* Fe4Co8Ga3Si (Pm-3m): r²SCAN cell volume per atom 11.3 A^3/atom
* ScAl3N4 (Cm): r²SCAN cell volume per atom 11.3 A^3/atom
* Ti3Pd2 (P4/mmm): r²SCAN cell volume per atom 15.8 A^3/atom
* Sr23Hf4GeO32 (Cmmm), no spin: r²SCAN cell volume per atom 17.2 A^3/atom
* TaMo2O6 (P4_2/mnm): HSE cell volume per atom 11.6 A^3/atom
* CaSc4O6 (Cmcm): r2SCAN+rVV10 cell volume per atom 11.5 A^3/atom
* KSrMnO4 (P2_12_12_1): r2SCAN+U cell volume per atom 15.1 A^3/atom
* Zn32PoO16S15 (I-4): r2SCANh cell volume per atom 15.4 A^3/atom
* SrHgS2 (C2/m): HSEsol cell volume per atom 27.3 A^3/atom
* Ba2CuGe2O7 (P-421m): HSE cell volume per atom 16.4 A^3/atom
* InAlO2 (R-3m): r²SCAN cell volume per atom 11.7 A^3/atom
* Nb4AlC2 (Cmcm): r2SCAN+rVV10 cell volume per atom 14.0 A^3/atom
* NaLaPb2 (P4/mmm): r²SCAN cell volume per atom 29.7 A^3/atom
* NaFe(TeO3)2 (Pbca): r2SCAN+U cell volume per atom 13.9 A^3/atom [measured: volume 13.78 Å³/atom (293 K, diffraction)]
* Tl3BiTe (P4/nmm): r²SCAN cell volume per atom 33.4 A^3/atom
* Ba2CrN3 (Cmce): r²SCAN cell volume per atom 18.0 A^3/atom
* Sc11Ga20RuO48 (F222): r²SCAN cell volume per atom 10.7 A^3/atom
* 6H-SrMnO3 (P6_3/mmc): r²SCAN cell volume per atom 11.3 A^3/atom
* NbSe2 (P6_3/mmc): vdW-DF-cx cell volume per atom 20.9 A^3/atom [measured: volume 21.44 Å³/atom (diffraction)]
* MoPd (Pmma): r²SCAN cell volume per atom 15.0 A^3/atom
* Li16Tl15AgZn16S32 (P1): r2SCANh cell volume per atom 20.9 A^3/atom
* Sc5Pt6Cd (Immm): r²SCAN cell volume per atom 17.6 A^3/atom
* CdBe4Te5 (I-4): r²SCAN cell volume per atom 24.8 A^3/atom
* LaPt2Zn9 (I41/amd): r²SCAN cell volume per atom 16.1 A^3/atom